Task: estimate the DFT (PBEsol) result for Pd6GeSi2 [P-62m] (+0.5% uniaxial strain along [11-20]).
Answer: volume 14 Å³ per atom

Q: What does DFT (PBE) give for Li2O [Fm-3m] (at 6 GPa)?
A: The hole effective mass (harmonic mean over directions) is 1.349 m0.

Q: What does DFT (PBEsol) give for trigonal Hg2MgSTe2 [P3m1, #156]?
A: The bulk modulus B_0 is 43 GPa.

Q: What does DFT (PBE) give for trigonal CTiW [P3m1, #156]?
A: The E_form is -0.5 eV per atom.

Task: estimate the AM05 result for cubic Li8S3Se [Pm-3m, #221].
Answer: E_form -1.3 eV per atom

Task: estimate the r2SCAN meta-GGA result for cubic GeO4Si [F-43m, #216].
Answer: volume 19 Å³ per atom

Task: estimate the HSE06@PBE result for a sheet of SnSe2 (+2.4% uniaxial strain in its plane, at right angles to a shortest lattice vector, other dimensions held).
Answer: calculated E_g^dir 1.733 eV

Task: estimate the PET-MAD-S 1.6 (machine-learned potential) result for Ti2TaNbN4 [P2/m] (+1.2% shear strain between [001] and [010]).
Answer: strain energy 0.611 meV atom⁻¹ and shearing stress (τ) 1.618 GPa

In experiments on ScAlO3 (Pnma), the volume is 9.30 Å³/atom (diffraction).
Q: What does DFT (PBEsol) give for ScAlO3 [C2/m]?
A: The volume is 11 Å³ per atom.

Task: estimate the DFT (PBE) result for WTiO4 [C2/m].
Answer: shortest Ti nearest-neighbour distance 1.937 Å and first-shell Ti bond distance (max.) 1.987 Å

Q: What does PET-OMat-S (machine-learned potential) give for Sn4Si4C5Ge3 [Pm] (-2.25% biaxial strain in the (100) plane)?
A: The strain energy is 10.12 meV atom⁻¹ and the avg. in-plane stress (+ = tension) is -4.303 GPa.

Task: estimate the DFT (PBEsol) result for Rb2AuGaCl6 [Fm-3m].
Answer: E_form -1.3 eV per atom

Task: estimate the GFN1-xTB (tight binding) result for orthorhombic Mo3S8V [Imm2, #44] (+4.5% shear, axes [100] and [001]).
Answer: average DOS within approximately ±0.4 eV of the Fermi level 0.420 states/eV per atom

In experiments on S2Sn (2H, P-3m1), the band gap is 2.2 eV (indirect).
Task: estimate the DFT (PBEsol) result for cubic S2Sn [Fd-3m, #227].
Answer: calculated band gap 1.1 eV

Task: estimate the RPBE result for Sc3TiN4 [Pm-3m].
Answer: bulk modulus B_0 204 GPa

Q: What does B3LYP give for Tl2SiBrI5 [I4mm] (on the lattice of Cs2SiBrI5)?
A: The calculated band gap is 1.5 eV.

Q: What does DFT (PBEsol) give for a free-standing 2D crystal of In4S2SeTe (uniaxial ΔL/L_0 = -1% along the in-plane direction orthogonal to a shortest lattice vector) (remark: doubtful)?
A: The E_vac − E_VBM is 5.9 eV.

Task: estimate the rev-vdW-DF2 result for hexagonal TaTe4W [P-6m2, #187] (under biaxial strain of +3% in the (0001) plane).
Answer: average DOS within approximately ±0.2 eV of the Fermi level 0.519 states/eV per atom, strain energy 19.42 meV atom⁻¹ and avg. in-plane stress (+ = tension) 3.893 GPa

In experiments on MnPtSn (F-43m), the saturation moment per atom is 1.17 μB (ground state).
Q: What does DFT (PBE) give for half-Heusler MnPtSn [F-43m]?
A: The net spin moment is 1.2 μB per atom.

Task: estimate the AM05 result for monoclinic C5Hf2Ta3 [C2/m, #12] ([010] axis strained uniaxially by -3%).
Answer: average DOS within approximately ±0.2 eV of the Fermi level 0.275 states/eV per atom

Q: What does PET-OMat-S (machine-learned potential) give for Sc2InAlN4 [P3m1]?
A: The E_form is -1.1 eV per atom.

Q: What does HSE06 hybrid DFT give for trigonal MgSe4Zn3 [P3m1, #156]?
A: The calculated band gap is 2.5 eV.

Q: What does DFT (PBE) give for monoclinic GaIn5N6 [Cm, #8]?
A: The volume is 15 Å³ per atom.

Task: estimate the DFT-LDA result for cubic BiPtY [F-43m, #216].
Answer: bulk modulus B_0 107 GPa